DFT results

GST124 [I-4m2, tetragonal] by r²SCAN (remark: doubtful: it includes the strain energy of another functional's geometry) => E_form 0.01 eV per atom; vs experiment: GeSb2Te4 (phase not stated): formation enthalpy = -92 kJ/mol
ReFe3Ge8 [C222, orthorhombic] by GGA-PBEsol (remark: doubtful: it includes the strain energy of another functional's geometry) => E_form -0.10 eV per atom
rhodium aluminide [P-6m2, hexagonal] by GGA-PBE => E_form -0.77 eV per atom; vs experiment: RhAl (Pm-3m): formation enthalpy = -212.7 kJ/mol (powder, direct synthesis calorimetry)
AlB5P6 [Amm2, orthorhombic] by PBE+D3(BJ) => E_form 0.15 eV per atom
SnSb2Se2Te2 [R3m] by rev-vdW-DF2 => E_form -0.24 eV per atom
HfPtSe4 [P2/m, monoclinic] by optB88-vdW (remark: doubtful: it includes the strain energy of another functional's geometry) => E_form -0.79 eV per atom
GeTa3C3Sn [R3m, rhombohedral] by GGA-PBE (remark: doubtful: it includes the strain energy of another functional's geometry) => E_form 0.37 eV per atom
Sr2ZrPbO6 [Pmm2, orthorhombic] by SevenNet-l3i5 (machine-learned potential) => E_form -2.41 eV per atom